Simulation summary

PBE0@PBE predicts that cubic BN (at 1.5 GPa) has a theoretical minimum direct band gap of 11.35 eV. In the lab, BN (hexagonal (layered), P63/mmc) shows a smallest direct gap of 6.42 eV (film, 300 K, photocurrent excitation spectroscopy).